Computed values

[DFT-HSE06] Be2HgSSe2 [Cmc21]: computed bandgap energy = 2.85 eV
[DD-RSH-CAM] gallium oxide Ga2O3 [#160]: computed bandgap energy = 4.96 eV [measured: Ga2O3 (phase not stated): band gap = 4.8 eV (native surface oxide on Ga)]
[HSE12] barium vanadium oxide Ba2V3O9 [#4], +1% biaxial strain in the (001) plane, other dimensions held: computed bandgap energy = 3.72 eV
[DFT-HSE06] Ti-V compound TiV [#65], on the lattice of TiNb: computed bandgap energy = 0.00 eV
[DFT-r2SCAN] titanium niobium silicide Ti3NbSi8 [#8]: computed bandgap energy = 0.00 eV
[r²SCAN50] stibnite Sb2S3, +4.5% biaxial strain in the (001) plane, other dimensions held (remark: doubtful: the step to a band edge, which was taken from another method's bands, may not hold here): computed bandgap energy = 3.77 eV [measured: unstrained Sb2S3 (orthorhombic, Pnma): band gap = 1.72 eV (298 K, direct)]
[HSE12s] lanthanum cobalt boride LaCo2B2 [#70], on the lattice of YCo2B2: computed bandgap energy = 0.00 eV [measured: unstrained LaCo2B2 (I4/mmm): band gap = 0 eV (metallic, no gap)]
[DFT-HSE06] TaRu4CN4 [P3m1]: computed bandgap energy = 0.00 eV
[HSEsol] Hf3ZrCN2 [I4mm], on the lattice of Hf3NbCN2: computed bandgap energy = 0.00 eV
[revTPSS] LiLu2AuO2Te2 [#115]: computed bandgap energy = 0.56 eV
[TM] Nb-Mo-Pt-Al compound Nb3Mo3PtAl [#25]: computed bandgap energy = 0.00 eV
[r²SCAN+SOC] Cs-Hg compound CsHg2 [#74]: computed bandgap energy = 0.00 eV